{"formula": "KSnAs", "sg": "P6₃mc", "case": "(101̄0) biaxial strain, ε = -1%", "xc": "DFT (r2SCAN)", "harmonic mean of the directional hole effective masses [mₑ]": 0.359, "energy difference ΔE with respect to the unstrained lattice [meV per atom]": 1.238, "mean in-plane stress (negative in compression) [GPa]": -0.605}
{"formula": "Cs2KRbSe6", "sg": "Cm", "xc": "DFT (LDA)", "harmonic mean of the directional hole effective masses [mₑ]": 2.135}
{"formula": "InGaTeS", "sg": "Cm", "case": "50% unlike-species pairs, Cm ordering", "xc": "DFT (LDA)", "remark": "doubtful", "harmonic mean of the directional hole effective masses [mₑ]": 0.354}
{"formula": "Cs₂Hg₂Br₂I₃Cl", "sg": "Pm", "xc": "DFT (LDA)", "remark": "doubtful", "harmonic mean of the directional hole effective masses [mₑ]": 1.736}
{"formula": "γ-Ni₂SiO₄", "case": "under an applied pressure of 20 GPa", "xc": "DFT (r2SCAN)", "harmonic mean of the directional hole effective masses [mₑ]": 1.349, "highest spin moment of any atom [μB]": 1.647, "experiment": "Ni2SiO4 (Pnma) at ambient pressure: ordered moment = 2.08 μB (for Ni, 2 K, neutron powder diffraction)"}
{"formula": "orthorhombic Bi₂Se₃", "sg": "Pnma", "case": "under biaxial strain of +1.5% in the (001) plane, other dimensions fixed", "xc": "DFT (r2SCAN)", "harmonic mean of the directional hole effective masses [mₑ]": 0.561, "energy difference ΔE with respect to the unstrained lattice [meV per atom]": 2.278, "mean in-plane stress (negative in compression) [GPa]": 0.828, "experiment": "unstrained Bi2Se3 (R-3m): hole mass = 0.125 m_e"}
{"formula": "Sr₂HfTiO₆", "sg": "Fm3̄m", "case": "under an applied pressure of 10 GPa", "xc": "LAK", "remark": "doubtful", "harmonic mean of the directional hole effective masses [mₑ]": 1.181}
{"formula": "Cd5HgS3Te3", "sg": "Cm", "xc": "LAK", "harmonic mean of the directional hole effective masses [mₑ]": 0.280}
{"formula": "AgGaS2", "sg": "R3m", "xc": "DFT (PBEsol)", "harmonic mean of the directional hole effective masses [mₑ]": 0.592, "median of the optical transition energies [eV]": 4.449}
{"formula": "Mg₂PbZnTe₄", "sg": "Pm", "xc": "DFT (PBEsol)", "remark": "doubtful", "harmonic mean of the directional hole effective masses [mₑ]": 0.353}
{"formula": "Kr", "sg": "Fm3̄m", "xc": "MS2", "remark": "doubtful", "harmonic mean of the directional hole effective masses [mₑ]": 3.038}
{"formula": "CS2", "sg": "Pa-3", "xc": "r²SCAN+D3(BJ)", "harmonic mean of the directional hole effective masses [mₑ]": 1.663, "VRH shear modulus G [GPa]": 3.32, "E_Hill [GPa]": 8.59, "C11 [GPa]": 10.23, "C12 [GPa]": 5.42}
{"formula": "CaScAgTe₃", "sg": "Cmcm", "xc": "DFT (PBEsol)", "remark": "doubtful: the gap is so narrow that the bands may be inverted", "harmonic mean of the directional hole effective masses [mₑ]": 0.233}
{"formula": "Mg₅BeNiSe₈", "sg": "Immm", "xc": "TASK", "harmonic mean of the directional hole effective masses [mₑ]": 0.569}
{"formula": "Li₄CdN₂", "sg": "C2/m", "case": "(0001) biaxial strain, ε = +1.2%", "xc": "DFT (r2SCAN)", "harmonic mean of the directional hole effective masses [mₑ]": 1.211, "median of the optical transition energies [eV]": 4.043, "energy difference ΔE with respect to the unstrained lattice [meV per atom]": 0.910, "mean in-plane stress (negative in compression) [GPa]": 1.762}
{"formula": "RuN₃O₃Br", "sg": "P6₃mc", "xc": "DFT (PBEsol)", "remark": "doubtful", "harmonic mean of the directional hole effective masses [mₑ]": 2.420}
{"formula": "Mn₂SiSe₄", "sg": "I4̄2m", "xc": "DFT (PBEsol)", "remark": "doubtful", "harmonic mean of the directional hole effective masses [mₑ]": 1.814}
{"formula": "NaLiWO₄", "sg": "I4̄", "case": "cell parameters taken from NaLiCrO₄", "xc": "LAK", "remark": "doubtful", "harmonic mean of the directional hole effective masses [mₑ]": 5.689}
{"formula": "BaAlInPo4", "sg": "P4222", "xc": "SOGGA", "remark": "doubtful: the gap is so narrow that the bands may be inverted", "harmonic mean of the directional hole effective masses [mₑ]": 0.154}
{"formula": "PtSi₂O₄", "sg": "P2₁/c", "case": "-3% strain applied along the [100] axis", "xc": "r²SCAN+rVV10", "remark": "doubtful", "harmonic mean of the directional hole effective masses [mₑ]": 0.921}
{"formula": "tetragonal BiOBr", "xc": "PBEsol+D3(BJ)", "harmonic mean of the directional hole effective masses [mₑ]": 1.021}
{"formula": "ZrTiPt₂Si₂", "sg": "P4̄m2", "xc": "WC", "harmonic mean of the directional hole effective masses [mₑ]": 0.610}
{"formula": "Li2MgCdSb2", "sg": "P-4m2", "xc": "DFT (r2SCAN)", "harmonic mean of the directional hole effective masses [mₑ]": 0.214, "VRH shear modulus G [GPa]": 27.53, "E_Hill [GPa]": 67.58, "C11 [GPa]": 81.32, "C12 [GPa]": 16.65}
{"formula": "Ba₂Ca₂SbBiS", "sg": "I4mm", "xc": "SOGGA", "remark": "doubtful", "harmonic mean of the directional hole effective masses [mₑ]": 0.172}